Compound & Symmetry & Case & Functional & Result & lab value \\
\hline
orthorhombic Ti₂SiGe & Pmmm, no. 47 & - & PBE & mean density of states in a window of roughly ±0.2 eV centred on EF 0.610 states/eV per atom; mean carrier speed at the Fermi energy 3.645 10⁵ m/s & - \\
monoclinic Fe₆BP & C2, no. 5 & - & PBE & formation energy -0.3 eV per atom & - \\
fluorite CdF₂ & Fm-3m, no. 225 & - & LDA & εs 8 & static permittivity = 8.49 (fluorite, 298 K) \\
rhombohedral Ge₃Si₃N₈ & R3, no. 146 & biaxially strained by +1.6% in the (0001) plane & LDA & perpendicular strain ε⊥ along the (0001) normal -0.795 % & - \\
Mg2PCl & P3m1 & - & GW (G₀W₀@PBE) & theoretical energy band gap 2.9 eV & - \\
cubic BaSi₂ & P4₁32, no. 213 & - & MACE-MPA-0 (machine-learned potential) & volume per atom 25 Å³ per atom & BaSi2 (P-3m1): volume = 25.20 Å³/atom (diffraction) \\
YSc2GaN4 & I4/mmm & - & GW (G₀W₀@PBE) & theoretical energy band gap 1.3 eV & - \\
orthorhombic Ti₂GeSi₃ & Aem2, no. 39 & - & PBEsol & mean density of states in a window of roughly ±0.4 eV centred on EF 0.764 states/eV per atom & - \\
MgNiTi2O6 & R3 & +2% biaxial strain in the (0001) plane & PBEsol+U & magnetic moment 0.2 μB/atom & - \\
tetragonal Pb₂Ba₃O₇ & I4/mmm, no. 139 & - & PET-OMat-S (machine-learned potential) & elastic constant C44 49.06 GPa & - \\
monoclinic MgLi₂GeO₄ & C2/m, no. 12 & - & PBEsol & K0 113 GPa & - \\
Al3NO3 & R-3m & +2% uniaxial strain along [0001] & PBEsol & mean transverse normal strain -0.320 % & - \\